Calculated properties

At the WC level, the (11-20) surface of Si2CGe (space group R3m) (6.9 Å film) shows a theoretical E$_{gap}$ of 0.00 eV.

Experiment gives WTe2 (Pmn21) a band gap of 0.07 eV (nanostructure, 1 layer, micro-focus laser ARPES at 30-40 K). At the GLLB-SC level, a two-dimensional crystal of 2H-WTe$_{2}$ (N = 3 layers) shows a theoretical E$_{gap}$ of 1.36 eV.

According to AM05, ZrPtSi (space group Pnma) has a theoretical E$_{gap}$ of 0.00 eV.

According to r²SCAN, the (11-20) face of WAlN$_{2}$ (tungsten aluminum nitride) (space group P3m1, #156) (slab thickness = 4.5 Å) has a theoretical E$_{gap}$ of 0.00 eV.

At the HSE06@PBE level, the ordered Ga$_{0.5}$Al$_{0.5}$Sb(11-20) surface (space group R3m, #160) (slab thickness = 8.8 Å) shows a theoretical E$_{gap}$ of 1.23 eV.

When bulk GeS0.5Se0.5 (alloy, Pnma) is measured, the band gap is 1.38 eV (polarised absorption and photoreflectance). At the HSE06@PBE level, a two-dimensional crystal of ordered GeS$_{0.5}$Se$_{0.5}$ (space group P2$_{1}$/m, #11) (N = 4 layers) shows a theoretical E$_{gap}$ of 1.64 eV.

At the PBE0@PBE level, the GeSiN$_{2}$O(100) surface (space group P2$_{1}$, #4) (slab thickness = 4.8 Å) shows a theoretical E$_{gap}$ of 4.81 eV.

At the GGA-PBEsol level, InGaSbP (space group Cm) shows a theoretical E$_{gap}$ of 0.29 eV.

When GeCrTe3 (R-3) is measured, the band gap is 0.6 eV (indirect, approximate). According to r2SCAN+rVV10, GeCrTe$_{3}$ (space group R-3, #148) has a theoretical E$_{gap}$ of 0.15 eV.

At the HSEsol level, a (100) surface slab of TiNbO$_{4}$ (titanium niobium oxide) (~13 Å thick ({110} of the parent tetragonal lattice)) shows a theoretical E$_{gap}$ of 0.00 eV.

In the lab, bulk MgSnN2 (alloy, Fm-3m) shows a band gap of 2.3 eV. At the GGA-PBE level, the (11-20) surface of MgSnN2 (space group P3m1) (5.2 Å film) shows a theoretical E$_{gap}$ of 0.28 eV.

At the HSE06@PBE level, the (010) face of Mg$_{2}$CdHgTe$_{4}$ (magnesium cadmium mercury telluride) (space group Cm, #8) (slab thickness = 4.7 Å) shows a theoretical E$_{gap}$ of 2.76 eV.

According to revPBE, ScGaO$_{3}$ (scandium gallium oxide) (space group R-3, #148) has a theoretical E$_{gap}$ of 4.24 eV.

At the PW91 level, the (100) surface of TiCd (space group P4/nmm) (8.6 Å film) shows a theoretical E$_{gap}$ of 0.00 eV.

According to HSE06@PBE, the Pb$_{3}$SSe$_{2}$(11-20) surface (space group P-3m1, #164) (slab thickness = 8.7 Å) has a theoretical E$_{gap}$ of 1.83 eV.

Measurements on WS2 (P63/mmc) find a band gap of 2.38 eV (nanostructure, 1 layer, 300 K, scanning tunnelling spectroscopy). According to LDA (VWN), a two-dimensional crystal of WS$_{2}$ (tungsten sulfide) (space group P6$_{3}$/mmc, #194) (N = 2 layers) has a theoretical E$_{gap}$ of 1.30 eV.

In experiments on In0.5Al0.5N (alloy, wurtzite, P63mc), the optical gap is 2.56 eV (film, sputtered on sapphire, degenerate n-type 10^20-10^21 cm-3, Burstein-Moss shifted). At the HSE06@PBE level, the ordered In$_{0.5}$Al$_{0.5}$N(11-20) surface (space group P3m1, #156) (slab thickness = 5.0 Å) shows a theoretical E$_{gap}$ of 1.68 eV.

As measured, bulk TiGe2 (Fddd) has a band gap of 0 eV (metallic, no gap). According to DFT-LDA, the C54 TiGe$_{2}$(010) surface (space group Fddd, #70) (slab thickness = 6.4 Å) has a theoretical E$_{gap}$ of 0.00 eV.

In the lab, bulk InGaO3 (β-Ga2O3 type, C2/m) shows a band gap of 3.3 eV (approximate). At the r2SCANh level, the monoclinic InGaO$_{3}$(100) surface (space group C2/m, #12) (slab thickness = 19.1 Å) shows a theoretical E$_{gap}$ of 3.25 eV.

According to r²SCAN, the ordered W$_{0.6}$Mo$_{0.4}$Si$_{2}$(100) surface (space group C2/m, #12) (slab thickness = 8.3 Å) has a theoretical E$_{gap}$ of 0.00 eV.

Experiment gives bulk CuGaTe2 (chalcopyrite, I-42d) a band gap of 1.23 eV. According to GGA-PBE, the chalcopyrite CuGaTe$_{2}$(110) surface (space group I-42d, #122) (slab thickness = 8.6 Å) has a theoretical E$_{gap}$ of 0.92 eV.

According to HSE06@PBE, CsKLiLaCl$_{6}$ (space group I-4m2, #119) (remark: doubtful: the result may have an error that comes from the set-up or the analysis) has a theoretical E$_{gap}$ of 8.16 eV.

Experiment gives GeO2 (rutile, P42/mnm) a band gap of 4.68 eV (10 K, optical absorption). At the HSE06+D3(BJ) level, α-cristobalite GeO$_{2}$ shows a theoretical E$_{gap}$ of 5.45 eV.

In experiments on bulk MgSiO3 (enstatite, Pbca), the band gap is 8.8 eV (300 K, normal-incidence specular reflectance). At the PBE+D3(BJ) level, the MgSiO$_{3}$(100) surface (space group C2/m, #12) (slab thickness = 10.4 Å) shows a theoretical E$_{gap}$ of 3.05 eV.

Experimentally, bulk SiO2 (P3221) has an optical gap of 9.65 eV (low-loss EELS onset). At the GGA-PBEsol level, the SiO$_{2}$(010) surface (space group Pna2$_{1}$, #33) (slab thickness = 10.6 Å) shows a theoretical E$_{gap}$ of 3.77 eV.

Experiment gives bulk TiAl (phase not stated) a band gap of 0 eV (metallic, no gap). At the DFT-LDA level, the (10-10) surface of TiAl (space group P-3m1) (5.1 Å film) shows a theoretical E$_{gap}$ of 0.00 eV.

At the r²SCAN level, the wolframite InTaO$_{4}$(010) surface (space group P2/c, #13) (slab thickness = 17.4 Å) shows a theoretical E$_{gap}$ of 3.76 eV.

According to GGA-PBE, the (100) face of MoFeP (molybdenum iron phosphide) (space group Pnma, #62) (slab thickness = 5.9 Å) (remark: doubtful) has a theoretical E$_{gap}$ of 0.00 eV.

At the HSE level, a sheet of PbBr2 shows a theoretical E$_{gap}$ of 3.67 eV.

According to HSE06@PBE, SnGe$_{2}$O$_{6}$ (space group C2, #5) has a theoretical E$_{gap}$ of 4.38 eV.

At the GGA-PBEsol level, the (010) face of WNbO$_{4}$ (tungsten niobium oxide) (space group Cmmm, #65) (slab thickness = 10.6 Å) shows a theoretical E$_{gap}$ of 0.00 eV.

According to rVV10, a sheet of WMoO6 (space group Pmn21) (3 layers) has a theoretical E$_{gap}$ of 1.25 eV.